DFT results

Compound & Symmetry & Case & Method & Remark & Result & measured \\
\hline
NbTiSi4 & #22 & (110) slab, 8.3 Å film & DFT-PBE & doubtful: it includes the strain energy of another functional's geometry & specific surface energy 2.47 J m⁻² & - \\
BaZrO3 & I4/mcm & - & DFT-PBE & - & computed widest gap in the density of states around EF 3.228 eV; computed occupied-unoccupied gap 3.228 eV & BaZrO3 (cubic perovskite, Pm-3m): band gap = 5.3 eV \\
Bi2Te2S & R-3m & sheet, 2 layers & DFT (LDA) & - & computed VBM–CBM gap 0.51 eV & bulk Bi2Te2S (R-3m): band gap = 0.22 eV (polycrystal, from the Seebeck coefficient against temperature) \\
silver & - & - & DFT-PBE & doubtful & density of states within about 0.2 eV of the Fermi energy 0.256 states/eV per atom & - \\
zinc-blende ZnS & F-43m & - & BLYP & doubtful: the differences between the cells may be largely numerical noise or rounding & GH 25.00 GPa; modulus of elasticity (Hill average) 63.79 GPa; C11 68.25 GPa; C12 37.05 GPa; C44 34.28 GPa & shear modulus = 31.2 GPa (β), Young's modulus = 74.5 GPa (Cleartran grade), C11 = 102 GPa (cubic), C12 = 61.3 GPa (cubic), C44 = 44.8 GPa (zincblende) \\
MoW & #65 & (010) slab, 18.0 Å film & DFT (r2SCAN) & - & WF 4.66 eV & - \\
HfCo2Si2 & #139 & (100) slab, 7.5 Å film & optB86b-vdW & - & density of states within about 0.2 eV of the Fermi energy 1.013 states/eV per atom & - \\
Ti3CN2 & #71 & neutral point defect N_C, 30-atom cell, from the pure elements & DFT-PBEsol & - & E_form -1.93 eV & - \\